## W2NiCu (space group I-4m2)
DFT (r2SCAN) results
magnetic moment per atom: 0.18 Bohr magnetons per atom

## monoclinic Cu2Mg2O3 (space group P2, no. 3)
DFT (r2SCAN) results
ΔE_f: -1.86 eV atom⁻¹

## rhombohedral Co3Mo4Ti (space group R-3m, no. 166), double counting: fixed, kelvin: 600
PBEsol+DMFT at 600 K with a fixed double counting, paramagnetic results
DMFT spectral gap in the paramagnetic state: 0.0 eV
mass enhancement m*/m from DFT+DMFT: 2.60
DMFT Sommerfeld coefficient C_el/T per formula unit: 111.7 mJ/(mol K²)
maximum persistent local moment μ_loc (one Cartesian component, paramagnetic DMFT): 1.00 μB
largest instantaneous local magnetic moment along one axis from DMFT: 1.80 μB

## orthorhombic OS4SnSr3 (space group Pnma, no. 62)
DFT (r2SCAN) results
mean atomic volume: 26.1 Å3/atom

## orthorhombic As16La4Si11 (space group Pmn2_1, no. 31), spin polarisation off
r²SCAN+rVV10 results
mean atomic volume: 23.2 Å3/atom

## monoclinic In4O5W (space group P2_1/c, no. 14)
DFT (r2SCAN) results
mean atomic volume: 17.1 Å3/atom

## hexagonal ordered W0.5Mo1.5N3 (space group P6_322, no. 182)
DFT (r2SCAN) results
mean atomic volume: 11.0 Å3/atom

## hexagonal CTa (space group P6_3/mmc, no. 194), spin polarisation off
DFT (r2SCAN) results
mean atomic volume: 11.1 Å3/atom
measured: CTa (Fm-3m): volume 11.04 Å³/atom (diffraction)

## rhombohedral C2MoNb (space group R-3m, no. 166)
DFT (r2SCAN) results
mean atomic volume: 10.7 Å3/atom

## triclinic Ca6Ir4Mg3MnNa2O24 (space group P-1, no. 2)
DFT (r2SCAN) results
bulk modulus B_0: 149 GPa

## ZnMo2O7 (space group R-3)
derived from AFQMC on cohesion (with the RPA's size correction) results
correlation part of the cohesive energy: 2.94 eV atom⁻¹

## orthorhombic CPV3(001) surface (space group Pnma, no. 62)
DFT (r2SCAN) results
surface energy σ: 2.17 J/m^2

## monoclinic CuLaO3 (space group C2/m, no. 12)
r²SCAN+U results
mean atomic volume: 14.1 Å3/atom
measured: CuLaO3 (P4/mmm): volume 11.59 Å³/atom (diffraction)

## RhTiS3 (space group P21/m)
r²SCAN+rVV10 results
D_calc: 4.75 g/cm³
energy above the lowest-energy combination of other phases: 51 meV per atom
cohesive energy: 5.11 eV atom⁻¹
N(E_F): 0.42 per eV per atom

## rhombohedral Mo2N4Ni3 (space group R-3m, no. 166)
DFT (r2SCAN) results
largest local moment: 1.35 μB
energy gain of the FM state over the most stable alternative spin configuration: -54 meV per magnetic atom

## hexagonal Mg2O8W3 (space group P6_3mc, no. 186)
r²SCANh results
magnetic moment per atom: 0.00 Bohr magnetons per atom

## hexagonal NaSbSr (space group P6_3/mmc, no. 194)
r²SCAN+rVV10 results
mean atomic volume: 30.8 Å3/atom

## tetragonal Al3GaNi2O8 (space group P4_122, no. 91)
DFT (r2SCAN) results
ΔE_f: -2.51 eV atom⁻¹

## orthorhombic RhSbY2 (space group Pnma, no. 62)
DFT (r2SCAN) results
mean atomic volume: 25.6 Å3/atom

## tetragonal In2PbTe3Tl2 (space group I4cm, no. 108)
hybrid DFT (HSE06) results
computed electronic band gap: 0.00 eV

## orthorhombic F3Sb(010) surface (space group Ama2, no. 40)
DFT (r2SCAN) results
VBM depth below vacuum: 7.94 eV

## monoclinic LaO6STe (space group C2/m, no. 12)
r²SCAN+rVV10 results
ΔE_f: -2.10 eV atom⁻¹

## orthorhombic BFeMn(011) surface (space group Ima2, no. 46)
DFT (r2SCAN) results
surface energy σ: 2.79 J/m^2

## tetragonal CoSe (space group P4/nmm), (001) surface
r²SCAN+rVV10 results
electron work function: 4.78 eV

## tetragonal CdLu2N8O24 (space group I-4, no. 82), start: r²SCAN
G0W0 from r²SCAN results
smallest direct energy gap from single-shot GW with r²SCAN orbitals and eigenvalues: 7.78 eV
direct QP gap minus fundamental QP gap (G_0W_0 from r2SCAN): 0.00 eV

## trigonal CN3P (space group P3, no. 143)
r²SCAN+rVV10 results
ΔE_f: -0.01 eV atom⁻¹

## trigonal Mo2O5Zn (space group P3m1, no. 156)
DFT (r2SCAN) results
remark: the magnetic order is undecided
magnetic moment per atom: 0.03 Bohr magnetons per atom

## monoclinic MgS12V6 (space group P2_1/m, no. 11)
DFT (r2SCAN) results
D_calc: 3.38 g/cm³
energy above the lowest-energy combination of other phases: 39 meV per atom
cohesive energy: 4.56 eV atom⁻¹
N(E_F): 0.24 per eV per atom

## trigonal SiTi8 (space group P-3m1, no. 164)
DFT (r2SCAN) results
magnetic moment per atom: 0.00 Bohr magnetons per atom

## NbWCo2 (space group P21/m)
DFT (r2SCAN) results
mean atomic volume: 13.7 Å3/atom

## monoclinic Bi2Rh(100) surface (space group P2_1/c, no. 14)
r²SCAN+rVV10 results
electron work function: 4.47 eV

## Sc3ZrN (space group P63/mmc)
DFT (r2SCAN) results
D_calc: 4.18 g/cm³
energy above the lowest-energy combination of other phases: 34 meV per atom
cohesive energy: 5.36 eV atom⁻¹
N(E_F): 0.55 per eV per atom